DFT results

indium monoantimonide (InSb) / r²SCAN / bulk modulus: 43 GPa; vs measured: bulk modulus = 47 GPa (zincblende)
TiReS<sub>2</sub>Se<sub>2</sub> [P-6m2, No. 187], lattice fixed to that of NbReS<sub>2</sub>Se<sub>2</sub> / rev-vdW-DF2 / density of states within about 0.2 eV of the Fermi level: 0.578 states/eV per atom
BiSbTe3 [R-3m], R-3m order with 33% unlike pairs / revPBE+D3(BJ) / energy relative to the R-3m order with 0% unlike pairs: 0.416 meV/atom
Li<sub>4</sub>Mg [C2/m, No. 12], (001) plane strained biaxially by +3% / PBEsol / volume: 21 Å³/atom
LaPbAlSnO<sub>6</sub> [F-43m, No. 216] / PBE (remark: doubtful) / hole mass (harmonic mean over directions): 1.432 m_e
LaNi<sub>2</sub>SnSi [I4mm, No. 107] / PBE / energy of formation: -0.6 eV/atom
CdZn2SeTe2 [Cm] / PBEsol / hole mass (harmonic mean over directions): 0.167 m_e
ordered K<sub>1.5</sub>Li<sub>1.5</sub>P<sub>0.5</sub>As<sub>0.5</sub> [R3m, No. 160], (0001) plane strained biaxially by +0.8% / PBEsol / strain normal to the (0001) plane: -0.480 %
LaSiGeTaO<sub>8</sub> [I-4m2, No. 119], (100) plane strained biaxially by +1.5% / PBEsol / mean in-plane stress, positive in tension: 6.302 GPa
cubic strontium titanium trioxide [Pm-3m, No. 221], -2% [110] uniaxial strain / PW91 / volume: 12 Å³/atom; vs measured: unstrained SrTiO3 (Pm-3m): volume = 11.91 Å³/atom (diffraction)
ZnRh2O4 [Fd-3m], -2% biaxial strain in the (001) plane / PBE / volume: 11 Å³/atom; vs measured: unstrained ZnRh2O4 (Fd-3m): volume = 11.12 Å³/atom (diffraction)
W<sub>2</sub>IrPt [Pmm2, No. 25], (100) plane strained biaxially by -2.25% / PBEsol / density of states within about 0.2 eV of the Fermi level: 0.506 states/eV per atom / mean Fermi velocity: 4.997 10⁵ m/s / energy relative to the unstrained cell: 34.67 meV/atom / mean in-plane stress, positive in tension: -17.08 GPa
CuGaSeTe [P4/mmm, No. 123] / PET-OMAD-S (machine-learned potential) / energy of formation: -0.1 eV/atom
ordered Cd<sub>0.5</sub>Mg<sub>0.5</sub>GeO<sub>3</sub> [R3, No. 146] / HSE06@PBE / computed smallest direct gap: 3.954 eV
beta-trisilicon tetranitride, under uniaxial strain of +4.5% in the [11-20] direction, other dimensions fixed / GFN1-xTB (tight binding) / energy relative to the unstrained cell: 22.18 meV/atom / uniaxial stress, positive in tension: 13.65 GPa
SnPt2S2Te3Se, sheet, +2.4% uniaxial strain along a shortest lattice vector / r²SCAN / computed smallest direct gap: 1.474 eV
cubic barium metatitanate [Pm-3m, No. 221] / PBE / mean electron mass: 0.60 m_e; vs measured: BaTiO3 (P4mm): electron mass = 6.5 m_e (n-type)
dicopper selenide (Cu<sub>2</sub>Se) [Pn-3m, No. 224] / PBEsol / volume: 23 Å³/atom; vs measured: Cu2Se (F-43m): volume = 16.60 Å³/atom (diffraction)
Sn2SSe [R-3m] / PET-MAD-S 1.6 (machine-learned potential) / energy of formation: -0.4 eV/atom
PbZnS2 [P-6m2] / PBEsol / volume: 26 Å³/atom
moly disulfide (MoS<sub>2</sub>), two-dimensional structure, in-plane ε<sub>xx</sub> = ε<sub>yy</sub> = +1.6% / AM05 / electron affinity: 4.3 eV
Sr5Ni17Ge8 [Amm2] / PBE / net moment: 0.0 μB/atom
Ta<sub>3</sub>MoS<sub>5</sub>Se<sub>3</sub> [Cm, No. 8] / PBE+D3(BJ) / mean distance from the Ta site to its 6 nearest neighbours: 2.513 Å
W<sub>3</sub>S<sub>5</sub>Se, two-dimensional structure, uniaxial Δa/a<sub>0</sub> = +2.25% at fixed transverse dimensions, with a the shortest lattice vector / r²SCAN / mean distance to the nearest neighbour: 2.420 Å / height between the outermost atoms: 3.272 Å / shortest distance from S to its first shell of neighbours: 2.400 Å / longest distance from S to its first shell of neighbours: 2.429 Å